Calculated properties

Calculations on Zn2NCl in R3m with LDA (VWN) yield a calculated energy gap of 0.00 eV. Experimentally, Zn2NCl (Pna21) has a band gap of 3.21 eV. Calculations on Zr2SnGeO8 in I-42m with HSE06@PBE yield a calculated energy gap of 4.25 eV. Calculations on ordered Sn0.5Ge0.5O in P4mm with r²SCAN+rVV10 yield a calculated energy gap of 0.68 eV. Calculations on the (101) surface of CoNiSi4 in P4/mmm (12.4 Å film) with DFT (PBEsol) yield a calculated energy gap of 0.00 eV. Calculations on the (001) surface of ordered Hf0.5Zr0.5O2 in P-421m (19.3 Å film) with HSE06@PBE yield a calculated energy gap of 5.43 eV. With DFT-LDA, we obtain for LiAgSnSbAs in Pmm2 a calculated energy gap of 0.00 eV. Calculations on a sheet of TaSnSe4 in P2/m (1 layer) with PBE+D3(BJ) yield a calculated energy gap of 0.00 eV. With DFT-LDA, we obtain for the (010) surface of MgCdZn2O4 in Amm2 (4.0 Å film) a calculated energy gap of 0.00 eV. With PBEsol+SOC, we obtain for the (111) surface of face-centered cubic palladium (4.5 Å film) a calculated energy gap of 0.00 eV. When bulk Pd (Fm-3m) is measured, the band gap is 0 eV (a metal, no gap). Calculations on zinc-blende AlAs in F-43m with HSE06@PBE yield a calculated energy gap of 2.14 eV. As measured, it has a band gap of 2.15 eV (zincblende, 300 K, indirect). With DFT (PBEsol), we obtain for B4Al4P6SbAs in Imm2 a calculated energy gap of 0.00 eV. With vdW-DF-cx, we obtain for FeNi4 in Immm a calculated energy gap of 0.00 eV. Calculations on the (101) surface of Bi2O2Se in I4/mmm (11.1 Å film) with HSE06@PBE yield a calculated energy gap of 2.12 eV. With r²SCAN+D3(BJ), we obtain for a sheet of ZnSn3O4 in I4mm (3 layers) a calculated energy gap of 1.49 eV. Calculations on a sheet of BN in P-6m2 (1 layer) with r2SCAN meta-GGA yield a calculated energy gap of 5.25 eV. Measurements on BN (P-6m2) find an optical gap of 5.83 eV (film, 1 layer, UV-vis absorption). With r2SCAN meta-GGA, we obtain for the (100) surface of orthorhombic zinc silicon nitride (7.9 Å film) a calculated energy gap of 2.45 eV.